Simulation summary

According to Meep, on r²SCAN, NbNi2Zn in Fm-3m (gap: HSE06, wavelength: 365, period: 100, width: 30, height: 150) has a wire-grid polarizer extinction ratio at 365 nm of 43.5 dB and a WGP transmission T (λ = 365 nm) of 63 %. At the r2SCAN level, tungsten-bronze-type K₀.₆Li₀.₄NbO₃ shows a total magnetic moment per atom of 0.00 μB per atom. According to r2SCAN, orthorhombic GaMnN₂ in Pna2₁, #33 has a shear modulus G of 56 GPa and a Young's modulus E of 150 GPa. As measured, BP (F-43m) has a thermal conductivity of 350 W/(m K) (300 K). According to r²SCAN+rVV10, hexagonal boron monophosphide (BP) in P6₃mc, #186 (temperature: 300) has a lattice thermal conductivity κ_L in the c direction at room temperature from the phonon BTE with the r2SCAN functional of 260.36 W/m-K. At the r2SCAN level, monoclinic Zn₃Se₂S in Cc, #9 shows a total magnetic moment per atom of 0.00 μB per atom. At the phonons at Γ and the response to a field (r²SCAN) level, Cu3Au3Nb2Se8 in P222 shows a DC dielectric constant specified in the AMSET settings of 7.8 and an effective phonon energy for polar optical scattering of 16 meV. At the LDA level, monoclinic GaRu₂P in P2₁, #4 shows a total magnetic moment per atom of 0.00 μB per atom. According to r2SCAN, Ca2Si5N8 in Cc has a bulk modulus of 175 GPa. According to AMSET without the carriers' screening of phonons (r²SCAN's bands fitted to HSE06's, with spin-orbit coupling), TlNbSe3 in P212121 (temperature: 600, bands: hse06, carriers: electrons, doping: 19) has a μ_n at 600 K from AMSET of 5 cm2/V·s, an AMSET-calculated n-type mobility at 600 K along the axis with the second-highest mobility of 2 cm2/V·s, a ratio of POP to total scattering rate for electrons in the pristine crystal at T = 600 K of 96 %, a polar optical phonon scattering rate of electrons in the pure crystal at 600 K of 299.0 per ps, a μ_n from AMSET at 600 K and 10¹⁹ electrons/cm³ of 5 cm2/V·s and an n-type electrical conductivity from AMSET at a carrier density of 10¹⁹ cm⁻³ and T = 600 K of 9 S/cm. According to Boltzmann equation in r²SCAN, CuAu-ordered GaAlN2 in P-4m2 (temperature: 300, grain: 20) has a mean κ_lat at room temperature obtained by solving the phonon Boltzmann equation with r2SCAN force constants of 145.12 W/m-K, a r2SCAN BTE phonon thermal conductivity κ_ph in the direction of poorest heat conduction at room temperature of 118.52 W/m-K, a ratio of κ_L in the most conductive direction to that in the least conductive at room temperature (Boltzmann transport, r²SCAN) of 1.34, a mean phonon Γ/ω at room temperature (r2SCAN BTE) of 0.33 %, a fractional contribution of intermode tunnelling to κ_ph at room temperature from the phonon Boltzmann equation in r2SCAN of 0.04 % and an average lattice thermal conductivity at room temperature for a grain size of 20 nm (r2SCAN) of 18.2 W/m-K. According to r2SCAN, the (101) facet of α-trizinc diphosphide in P4₂/nmc, #137 has an ionization potential (IP) of 4.60 eV. According to r2SCAN, Be5Al6O14 in P21 has a mean atomic volume of 8.0 Å³/atom. According to HSE06, orthorhombic calcium metavanadate (CaV₂O₆) in Pmn2₁, #31 has a mean atomic volume of 13.0 Å³/atom. At the r2SCAN level, orthorhombic RhMgB in Pnma, #62 shows a r2SCAN resistivity of a square wire of width 8 nm at room temperature of 32.3 μΩ·cm. According to r2SCAN, triclinic TiNi₇CuLi₂O₁₁ in P1, #1 has a mean atomic volume of 8.9 Å³/atom. According to r²SCAN+U, BiMnGeO5 in Pbam has a largest site-resolved magnetic moment of 3.31 μ_B, a net magnetization of 0.00 T and an energy change from FM to the most stable non-FM ordering of -49 meV per magnetic atom. At the r2SCAN level, orthorhombic Zr₃S₄ in Cmmm, #65 shows a total magnetic moment per atom of 0.00 μB per atom. Measurements on PtCaO3 (Cmcm) find a volume of 11.40 Å³/atom (diffraction). At the PBEsol, at 300 K with vibrations level, orthorhombic PtCaO₃ in Cmcm, #63 shows a vibrationally corrected PBEsol equilibrium volume at room temperature of 11.41 Å³/atom. At the r2SCAN level, tetragonal NiSmBN in P4/nmm, #129 shows a bulk modulus of 184 GPa. According to HSE06, hexagonal SnBa₂ in P6₃/mmc, #194 has a total magnetic moment per atom of 0.00 μB per atom. According to r²SCAN+rVV10, NiPtSe2Br2 in P-3m1 has a shear modulus G of 19 GPa and a Young's modulus E of 49 GPa. At the r2SCAN level, rhombohedral Fe₁₅Ti₆Si₇ in R3̄, #148 shows a ΔE_f of -0.45 eV per atom. At the r2SCAN level, monoclinic Mg₂Ag₆CaGe₄O₁₂ in C2/m, #12 shows a polarised reflectance contrast ΔR at 633 nm of 52 points, a mean interband contribution to Im ε between 800 and 2500 nm of 0.0, an average 700–1350 nm optical absorption per particle volume for a small spherical nanoparticle in water of 36.5 μm² per μm³ and an average 400–700 nm optical absorption per particle volume for a small spherical nanoparticle in water of 4.2 μm² per μm³. In experiments on LiVO3 (C2/c), the band gap is 3.1 eV (powder, 295 K, diffuse reflectance). According to HSE06, monoclinic lithium metavanadate (LiVO₃) in P2₁, #4 has a theoretical minimum vertical gap between the valence and conduction bands of 3.42 eV.